PBE+D3(BJ) predicts that SnGeBi<sub>4</sub>Te<sub>8</sub> (Cm) has an E<sub>form</sub> of -0.2 eV/atom.

PBE+D3(BJ) predicts that a S atom occupying a Te lattice site (site 3 of 3) in BiSb<sub>3</sub>Se<sub>3</sub>Te<sub>3</sub> (Cm) (1/9 substitution) has a theoretical widest band gap in the vicinity of the Fermi level of 0.293 eV and a theoretical energy gap between occupied and unoccupied states of 0.293 eV.

PBE+D3(BJ) gives a sheet of W2S3Se (Pm) (1 layer) an E<sub>vac</sub> − E<sub>VBM</sub> of 5.5 eV.

DFT-PBEsol predicts that α-Al has a volume of 16 Å^3/atom. In the lab, it shows a volume of 16.60 Å³/atom (diffraction).

SevenNet-0 (machine-learned potential) predicts that a C atom occupying a N lattice site (next to 3 Nb and 3 Ta) in ordered Ta<sub>0.25</sub>Nb<sub>0.75</sub>N (P-6m2) (1/16 substitution) has a substitution energy of 0.4 eV.

DFT-PBE predicts that a (0001) film of Mn3Ir (about 8 Å thick) has a workfunction of 5.0 eV.

DFT-PBE predicts that a N atom occupying a H lattice site in V<sub>2</sub>H (I4<sub>1</sub>/amd) (with 25% nitrogen) has an electronic density of states near the Fermi level (within about 0.4 eV) of 0.572 states/eV per atom.

SevenNet-0 (machine-learned potential) gives a Hf atom occupying a Nb lattice site (site 3 of 3) in ordered Ta<sub>0.25</sub>Nb<sub>0.75</sub>P (Pmm2) (in-plane biaxial strain of -1.2%, (010)-oriented ({100} in the tetragonal setting), 1 of 12 sites doped) a substitution energy of -0.4 eV.

PET-OMat-S (machine-learned potential) predicts that PdNiSi<sub>2</sub> (P2<sub>1</sub>/m) has a lowest ω<sub>opt</sub>(Γ) (< 0 if imaginary) of 115.9 1/cm.

PBE+D3(BJ) predicts that a nanosheet of ScSbSe<sub>2</sub>Te (R3m) (1 monolayer) has a cleavage energy E<sub>cl</sub> of 0.4 J/m2.

DFT (LDA) predicts that RhGe (P6<sub>3</sub>mc) (remark: doubtful: it includes the strain energy of another functional's geometry) has an E<sub>form</sub> of 0.1 eV/atom. Experimentally, RhGe (Pnma) has a formation enthalpy of -0.59 eV per atom (by direct synthesis calorimetry).

DFT-PBEsol gives filled skutterudite LaOs<sub>4</sub>As<sub>12</sub> (remark: doubtful) an electronic density of states near the Fermi level (within about 0.4 eV) of 0.295 states/eV per atom.

DFT-PBE gives a neutral Ge monovacancy (site 4 of 4) in ordered Si<sub>0.5</sub>Ge<sub>0.5</sub> (P1) (32-atom supercell, Si-rich conditions) (remark: doubtful: it includes the strain energy of another functional's geometry) a defect formation energy of 2.7 eV.

EAM (force field) gives Fe<sub>6</sub>Co<sub>5</sub>Ni (Cmmm) a volume of 11 Å^3/atom.

DFT-PBE gives a neutral Si monovacancy (next to 4 Ge) in ordered Ge<sub>0.75</sub>Si<sub>0.25</sub> (P-1) (32 atoms/cell) a mean radial displacement of the defect's first coordination shell (positive outward) of -0.172 angstrom and a largest displacement of a host atom of 0.447 angstrom.

MACE-MPA-0 (machine-learned potential) predicts that a neutral Ta monovacancy in Ta<sub>3</sub>Ni<sub>2</sub>Si (Fd-3m) (24-atom cell, μ<sub>i</sub> = μ<sub>i</sub>(pure element)) has a defect formation energy of 2.6 eV.

vdW-DF-cx predicts that In<sub>2</sub>CO (R3m) has an electronic density of states near the Fermi level (within about 0.4 eV) of 0.188 states/eV per atom.

LAK predicts that P substituting for B in AlB2-type VB2 (P6/mmm) (1 in 16) has an electronic density of states near the Fermi level (within about 0.4 eV) of 0.436 states/eV per atom.

DFT (r2SCAN) predicts that beta-Y2Si2O7 (C2/m) (remark: doubtful: it includes the strain energy of another functional's geometry) has an E<sub>form</sub> of -3.6 eV/atom.

DFT (LDA) predicts that a nanosheet of 3R-MoS<sub>2</sub> (R3m) (1 monolayer) has an electron affinity of 4.2 eV. Experiment gives MoS2 (P63/mmc) an electron affinity of 4 eV.

DFT-PBEsol predicts that a neutral Nb vacancy in delta′-NbN (P63/mmc) (36-atom cell, N-rich) has a defect formation energy of -0.4 eV.

SevenNet-l3i5 (machine-learned potential) predicts that PbSnSTe (R3m) has an elastic tensor component C<sub>11</sub> of 48.83 GPa, an elastic tensor component C<sub>12</sub> of 40.65 GPa, an elastic tensor component C<sub>13</sub> of 29.77 GPa, an elastic tensor component C<sub>33</sub> of 53.88 GPa and an elastic tensor component C<sub>44</sub> of -2.07 GPa.

DFT-PBE gives the (100) NaSn<sub>2</sub> surface (Fmmm) (7.0 Å thick film) a workfunction of 3.4 eV.

PBE+D3(BJ) predicts that a neutral Se monovacancy in a sheet of GeSSe (36 atoms/cell) has a theoretical energy gap between occupied and unoccupied states of 0.000 eV.

DFT-PBEsol gives a Ga atom occupying a Mn lattice site in MgMnSeTe (Pm) (1/8 substitution) (remark: doubtful) a substitution energy of -0.2 eV.

DFT (LDA) predicts that the (010) orthorhombic V<sub>2</sub>O<sub>5</sub> surface (Pmmn) (11.7 Å thick film) (remark: doubtful: it includes the strain energy of another functional's geometry) has an E<sub>surf</sub> of 0.9 J/m2.

DFT (r2SCAN) predicts that the (001) B20 NiSi surface (P2<sub>1</sub>3) (4.5 Å thick film) has a workfunction of 4.8 eV. Measurements on NiSi (Pnma) find a work function of 4.82 eV.

SCAN gives the (001) ZrGeO<sub>4</sub> surface (I4<sub>1</sub>/a) (10.5 Å thick film) an E<sub>vac</sub> − E<sub>VBM</sub> of 7.9 eV.

DFT-PBEsol predicts that a (111)-oriented film of Ir (roughly 11 Å in thickness, outermost Ir sites occupied by Pd) has an electronic density of states near the Fermi level (within about 0.2 eV) of 1.000 states/eV per atom.

DFT-PBE predicts that Ir2PdNiSi4 (Pm) has a volume of 14 Å^3/atom.

DFT-PBEsol gives the (010) In<sub>2</sub>AlSb<sub>2</sub>As surface (Imm2) (19.9 Å thick film) an E<sub>vac</sub> − E<sub>VBM</sub> of 4.6 eV.

PET-OMat-S (machine-learned potential) predicts that Hf substituting for Sc (site 3 of 4) in YSc4InN6 (Cm) (1 in 8) has a substitution energy of -0.2 eV.